DFT results

Crystal; Space group; Case; Method; Remark; Theoretical band gap [eV]; observed
Cd1 Ce1 Cu1 O4; #107; +1.5% [110] uniaxial strain; r2SCAN; -; 0.00; -
Ag1 Al1 Li2; #225; -; vdW-DF2; -; 0.00; -
In1 Sb3 Te6; #8; +5.4% shear, axes [001] and [010]; r²SCAN+rVV10; -; 0.20; -
O3 S3 W2; #35; -1% [010] uniaxial strain; LDA; -; 0.00; -
Ru1 S2; #58; -; PBEsol; -; 0.66; Ru1 S2 (Pa-3): band gap 1.22 eV (single crystal, optical absorption)
La1 Nb1 O4; #115; -; PBE; -; 1.34; La1 Nb1 O4 (monoclinic fergusonite, C2/c): band gap 4.35 eV (powder, UV-vis diffuse reflectance)
As2 Ca1 Cd2; #164; (0001) plane strained biaxially by -1.5%; PBEsol+D3; -; 0.44; -
AsAl2BN4; Cm; -; PBE+D3; -; 0.76; -
Mg1 S4 Sn3; #166; -; TPSS; -; 0.00; -
As1 Ga1; -; -; PBE; doubtful: the gap is so narrow that the bands may be crossed or inverted; 0.14; band gap 1.43 eV (bulk)
Cd2 S1 Te2 Zn1; #44; (001) plane strained biaxially by +1%; GLLB-SC; -; 1.55; -
HfTiO4; Pc; -; revTPSS; -; 2.99; HfTiO4 (orthorhombic, Pbcn): optical gap 3.42 eV (nanostructure, nanocrystalline sputtered film, allowed indirect transition, optical transmission)
Ag1 F6 Na5; #10; -; LDA; -; 2.11; -
ordered Na0.5Li0.5S; #194; +0.8% [1-100] uniaxial strain; RPBE; -; 1.09; -
ordered Ge0.2Si0.8C; #156; (0001) plane strained biaxially by -0.5%; HSE06@PBE; -; 2.24; -
AlN; P63/mmc; -; B3LYP; -; 3.42; AlN (2H, P63mc): band gap 6.2 eV (300 K)